Simulation summary

Al5PtRh4 (P4/mmm, No. 123) by HSE06 -> electronic density of states near the Fermi level (within about 0.2 eV) 0.204 states/eV per atom
α-aluminium fluoride (R-3c, No. 167) by vdW-DF-C09 -> heat of formation -3.62 eV atom⁻¹ [experimental value: formation enthalpy = -1504 kJ/mol (298 K)]
Cs2RbAsF6 (Fm-3m) by mBEEF -> calculated Eg^dir 5.043 eV
Pt4CrV (Pmmm, No. 47), +1.5% [010] uniaxial strain by r2SCAN (remark: doubtful) -> mean atomic volume 14.7 Å³/atom
Al2Ag2SSe3 (C2, No. 5) by HSE06 -> calculated electronic band gap 2.51 eV
CuTi (Pmma, No. 51) by LDA (remark: doubtful: it includes the strain energy of another functional's geometry) -> heat of formation -0.08 eV atom⁻¹ [experimental value: CuTi (P4/nmm): formation enthalpy = -22.2 kJ/mol (powder, calorimetry)]
AlNbZrC (P6_3mc, No. 186) by HSE06 -> electronic density of states near the Fermi level (within about 0.2 eV) 0.255 states/eV per atom
PbCdSn2Se4 (P2/m) by PBEsol -> mean atomic volume 25.9 Å³/atom
Cd2SiO4 (cadmium orthosilicate) (I4/mmm, No. 139), in the unit cell of Sr2SiO4 by vdW-DF3-opt2 -> min. optical phonon freq. at Γ (imag. as negative) -54.43 cm-1
GaIn4As5 (Imm2, No. 44), -3% strain along [100], no Poisson relaxation by PET-OMAD-S (machine-learned potential) (remark: without LO-TO splitting) -> ω_max(Γ) 249 cm-1 [experimental value: unstrained In0.8Ga0.2As (alloy, F-43m): highest zone-centre phonon = 250 cm⁻¹ (far-infrared reflectivity)]
Zn2HgSeTe2 (P2, No. 3) by HISS (remark: doubtful) -> calculated electronic band gap 0.80 eV
Al3Pd2PtZr3 (P-62m, No. 189) by r2SCAN -> lattice parameter a 6.865 angstrom, c-axis lattice parameter 3.912 angstrom, calculated density 7.931 g/cc, avg. NN distance rNN 2.679 angstrom
Pt2ScYMg (I-4m2, No. 119), biaxially strained by +0.5% in the (001) plane by r2SCAN -> ε⊥ (normal to the (001) plane) -0.442 %
MgZr3Pt2AuAl2 (Amm2) by PET-OMat-S (machine-learned potential) -> isotropic shear modulus μ (Hill approximation) 46.73 GPa, E_VRH 125.2 GPa, ν (Hill average) 0.339, longitudinal wave velocity of the polycrystalline aggregate 4.544 km/s, transverse acoustic velocity vT in polycrystalline form 2.241 km/s, Debye temperature from elastic constants 282.6 K
wurtzite magnesium telluride (P6_3mc, No. 186), P = 4 GPa by r2SCAN -> change in cell volume -8.438 %
In4AlP4As (Imm2), +3% biaxial strain in the (010) plane, other dimensions held by PET-OMAD-S (machine-learned potential) (remark: without LO-TO splitting) -> ω_max(Γ) 366 cm-1
Y3C2 (P-3m1, No. 164) by rev-vdW-DF2 -> mean atomic volume 20.6 Å³/atom
YLuSi2O7 (C2) by SevenNet-l3i5 (machine-learned potential) -> transverse acoustic velocity vT in polycrystalline form 3.525 km/s, Debye temperature from elastic constants 498.8 K
Al5In2As4Sb3 (R3m, No. 160), in the unit cell of Ga2Al5As4Sb3 by HSE06 -> calculated Eg^dir 0.546 eV
CuV2O6 (P-1) by r2SCAN -> calculated electronic band gap 1.35 eV
BeNaAs (P4/nmm, No. 129) by PET-OMat-S+D3(BJ) (machine-learned potential) -> min. optical phonon freq. at Γ (imag. as negative) 104.3 cm-1, directionally averaged lattice thermal conductivity κL at 300 K 9.844 W m-1 K-1, in-plane (⊥ c) lattice thermal conductivity at 300 K 12.53 W m-1 K-1, c-axis lattice thermal conductivity at 300 K 4.469 W m-1 K-1, orientation-averaged phonon thermal conductivity at 300 K for isotopically pure material 9.844 W m-1 K-1
Rh2Mn2YLaP4 (C222, No. 21) by SCAN (remark: doubtful: it includes the strain energy of another functional's geometry) -> heat of formation -1.02 eV atom⁻¹
Al3V2 (C2/m, No. 12), +1% [001] uniaxial strain by PBEsol -> mean atomic volume 14.3 Å³/atom
Hg3SSeTe (P3m1, No. 156) by Stillinger-Weber (force field) -> C44 16.40 GPa, ν (Hill average) 0.351, longitudinal wave velocity of the polycrystalline aggregate 3.005 km/s, transverse acoustic velocity vT in polycrystalline form 1.440 km/s, Debye temperature from elastic constants 157.4 K
MgGe2O5 (Cmcm) by MACE-MPA-0 (machine-learned potential) -> heat of formation -2.04 eV atom⁻¹
ZnRuZr (P-62m, No. 189) by revTPSS (remark: doubtful: it includes the strain energy of another functional's geometry) -> heat of formation -0.35 eV atom⁻¹
InAlAu4Sc6 (I4/mmm, No. 139) by PBEsol -> heat of formation -0.71 eV atom⁻¹
wurtzite BeO (P63mc), +3.6% uniaxial strain along [1-100], other dimensions held by SevenNet-0 (machine-learned potential) -> strain energy 10.58 meV/atom, σ (uniaxial, tension positive) 13.06 GPa
BiInSb2Se6 (Cm) by r²SCAN+rVV10 (remark: doubtful: it includes the strain energy of another functional's geometry) -> heat of formation -0.42 eV atom⁻¹
rhombohedral BiFeO3 (R3c), +1% biaxial strain in the (10-10) plane by PBEsol (remark: without LO-TO splitting) -> ω_max(Γ) 559 cm-1 [experimental value: unstrained BiFeO3 (R3c): highest zone-centre phonon = 598.84 cm⁻¹ (E mode, highest Raman-active mode)]
Sn2Ru2LaY (P4mm, No. 99) by r2SCAN -> electronic density of states near the Fermi level (within about 0.2 eV) 0.654 states/eV per atom, direction-averaged ωp 2.699 eV, Drude ħω_p (ab-plane component) 2.852 eV, c-axis unscreened plasma energy 2.362 eV, direction-averaged ρλ 22.40 10⁻¹⁶ Ω m², bulk resistivity × MFP, basal plane 19.43 10⁻¹⁶ Ω m²
thortveitite (scandium disilicate), P = 3 GPa by DD-RSH-CAM -> calculated electronic band gap 8.74 eV